DFT results

With PBEsol, we obtain for LiInSe₂ (space group Pna2₁, No. 33) (-3% biaxial strain parallel to (010), zero out-of-plane strain) a m_h* (harmonic average over directions) of 0.458 m₀, a strain energy of 12.36 meV/atom and a ⟨σ_∥⟩ (tension positive) of -2.586 GPa.
With PET-OMAD-S (machine-learned potential), we obtain for tetragonal perovskite BaTiO₃ (remark: without LO-TO splitting) a highest Γ-point phonon frequency of 521 1/cm. In the lab, it shows a highest zone-centre phonon of 519 cm⁻¹ (polycrystal, Raman).
Calculations on B2 AuZn (space group Pm3̄m, No. 221) with LDA yield an incompressibility of 160 GPa. Experimentally, it has a bulk modulus of 131.5 GPa (single crystal, from measured elastic constants).
With rev-vdW-DF2, we obtain for h-BN (space group P63/mmc) (at 3 GPa) an average electron effective mass of 0.44 m₀.
With HSE06@PBE, we obtain for C (space group Fd-3m) (+2% biaxial strain in the (001) plane) a calculated lowest direct band-gap energy E_dir of 6.376 eV. In experiments on unstrained C (diamond, Fd-3m), the smallest direct gap is 7.0 eV (approximate, optical spectrum threshold).
Calculations on ZrTaCN (space group R3m, No. 160) with r²SCAN+rVV10 yield a DOS within ~0.2 eV of E_F of 0.289 states/eV per atom and a ⟨v_F⟩ of 7.686 10⁵ m/s.
Calculations on Si₂CN₄ (space group Aea2, No. 41) with HSE06@PBE yield a calculated energy gap of 5.75 eV.
Calculations on ordered Hf₀.₅Ti₀.₅O₂ (space group P2₁/m, No. 11) (+2.4% biaxial strain parallel to (010)) with PBE yield a distance from titanium to the furthest atom in its first coordination sphere of 2.044 angstrom and an out-of-plane strain normal to (010) of -1.427 %.